First-principles data

r2SCAN+U gives delafossite CrCuO2 a mean atomic volume of 11 Å3/atom. As measured, it has a volume of 10.91 Å³/atom (diffraction).
DFT (r2SCAN) predicts that Ti3ScAs2 (I4mm) has a mean atomic volume of 17 Å3/atom.
hybrid DFT (HSE06) predicts that SnCa2O4 (Cmce) has a mean atomic volume of 14 Å3/atom. Experimentally, SnCa2O4 (Pbam) has a volume of 13.02 Å³/atom (diffraction).
DFT (r2SCAN) gives AlPu2Si2 (Immm) a mean atomic volume of 21 Å3/atom.
DFT (r2SCAN) gives GaSc4S3 (C2/m) a mean atomic volume of 19 Å3/atom.
DFT (r2SCAN) gives Y3ONS2 (C2/m) a mean atomic volume of 19 Å3/atom.
DFT (r2SCAN) gives Ga5Nd3SiO14 (P3) a mean atomic volume of 12 Å3/atom.
DFT (r2SCAN) predicts that ZrMn2 (P63/mmc) has a mean atomic volume of 17 Å3/atom.
hybrid DFT (HSE06) predicts that zinc blende BeSe has a mean atomic volume of 17 Å3/atom.
r2SCANh predicts that Ca2LaTaO6 (Pc) has a mean atomic volume of 14 Å3/atom.
PBE0 gives monoclinic ZrO2 (P2_1/c) a mean atomic volume of 12 Å3/atom. Experiment gives it a volume of 11.70 Å³/atom (diffraction).
DFT (r2SCAN) predicts that Ti2BN (Cmcm) has a mean atomic volume of 10 Å3/atom.
r2SCAN+rVV10 gives CaIn2Bi2 (P63/mmc) a mean atomic volume of 34 Å3/atom.
r2SCAN+U gives FeMgGeO4 (Pnma) a mean atomic volume of 11 Å3/atom.
DFT (r2SCAN) predicts that In4Pd3Li (R-3m) has a mean atomic volume of 18 Å3/atom.
DFT (r2SCAN) gives La3In5O12 (Ia-3d) a mean atomic volume of 15 Å3/atom.